LAK run on TaMnIrAl (F-43m, no. 216), uniaxial strain ε = +0.75% along [111] finished: strain energy per atom = 0.891 meV atom⁻¹, uniaxial stress (+ tensile, − compressive) = 2.719 GPa
r2SCAN+rVV10 run on MgY2HfO6 (R3, no. 146) (remark: doubtful) finished: harmonic average of the effective mass of holes over crystal directions = 1.480 m₀
r2SCAN+D3(BJ)-ATM run on YScGa2N4 (C2/m), on the lattice of YScIn2N4 finished: frequency of the lowest Γ-point optical mode (negative values denote imaginary frequencies) = -84.91 cm-1, mean electronic dielectric constant ε∞ = 8.831, polarization-averaged long-wavelength refractive index = 2.972
PBEsol+DMFT run on Sr2CoCu (R3m, no. 160) finished: largest persistent d-electron local moment in the paramagnet = 0.492 μB, largest unscreened (instantaneous) d-shell local moment = 1.369 μB, QP mass enhancement = 1.622
PBEsol run on Mo5RuRhAl (Pmm2, no. 25) (remark: doubtful) finished: mean density of states in a window of roughly ±0.2 eV centred on EF = 0.437 states/eV per atom
PET-OMat-S (machine-learned potential) run on Fe6Al3VSi2 (Cmmm, no. 65), uniaxial strain ε = -0.8% along [001] finished: atomic volume = 11.2 Å³/atom
PET-OMAD-S (machine-learned potential) run on V3MoSi2 (Cmmm, no. 65) finished: frequency of the lowest Γ-point optical mode (negative values denote imaginary frequencies) = 136.9 cm-1
LDA run on SrLi (P4/mmm) finished: theoretical energy gap = 0.00 eV
PET-OMat-S (machine-learned potential) run on Al4BAs3Sb2 (R3m) finished: elastic stiffness c44 = 28.51 GPa, polycrystalline Poisson's ratio ν (Hill average) = 0.282, calculated Vickers hardness (empirical relation) = 4.614 GPa, polycrystalline longitudinal sound velocity = 5.008 km/s, polycrystalline transverse sound velocity = 2.757 km/s, Debye temperature from elastic wave velocities = 316.1 K
AFQMC run on cubic perovskite SrSiO3, under an applied pressure of 5 GPa finished: atomic volume = 9.6 Å³/atom; vs experiment: SrSiO3 (C2/c) at ambient pressure: volume = 14.92 Å³/atom (293 K, diffraction)
r2SCANh run on MgSiO3 (C2/m, no. 12) finished: theoretical energy gap = 6.41 eV; vs experiment: MgSiO3 (enstatite, Pbca): band gap = 8.8 eV (300 K, normal-incidence specular reflectance)
RPA@PBEsol run on VFeCoSi (F-43m) (remark: doubtful: it includes the strain energy of another functional's geometry) finished: ΔHf = -0.38 eV atom⁻¹